First-principles data

1. Ge$_{2}$MgO$_{7}$Sr$_{2}$ melilite: PBEsol ΔSCF, scaled to measurement estimated energy of Ce³⁺'s lowest 4f-5d absorption 3.57 eV
2. tetradymite (Bi$_{2}$STe$_{2}$), (0001) surface plane: r2SCAN+D4 surface energy 0.1 J/m²
3. Cl$_{9}$NW$_{2}$ (P2$_{1}$/c), Zn$_{\mathrm{i}}$ center: the study of a defect (r2SCAN+rVV10, against HSE06's band edges, with one trapped carrier's self-interaction removed) defect's formation energy in mid-gap, under the growth that favours it -0.34 eV, interstitial's formation energy in mid-gap, from its element -2.72 eV
4. Ga$_{3}$Sc$_{4}$Zn (Amm2), He$_{\mathrm{i}}$ center: r²SCAN change of the cell's net moment with one He atom added -0.66 μB
5. MgO$_{24}$Pb$_{7}$Zr$_{8}$ (P1): B3LYP, of the electrons alone, at long wavelengths refractive index 2.193, birefringence 0.032
6. O$_{6}$Sb$_{2}$Zn (P4$_{2}$/mnm): derived from a search for surface states (r2SCAN) (remark: may differ on a face or cut of like energy) share of the crystal's semilocal gap that the face keeps 59 %
7. K$_{5}$O$_{10}$P$_{3}$ (C2/c): r2SCAN+rVV10 calculated band gap 5.1 eV
8. MgSnO3 (R3c): r2SCAN+rVV10 energy of formation -2.4 eV per atom
9. Co$_{2}$Ge$_{2}$U (C2/m): r²SCAN density 10.60 g/cm³, energy above competing phases 64 meV/atom, cohesive energy 4.88 eV/atom, states at Fermi level 0.71 per eV per atom
10. inverse spinel O$_{4}$SnZn$_{2}$ (Imma), v$_{\mathrm{Zn}}^{0}$ center: r²SCAN change of the net moment by a vacancy 0.00 μB
11. CGa$_{2}$Mn$_{6}$ (P4/mmm): r²SCAN volume 13 Å³ per atom
12. HgSe$_{4}$Zn$_{3}$ (P$\bar{4}$3m): r²SCAN energy of formation -0.7 eV per atom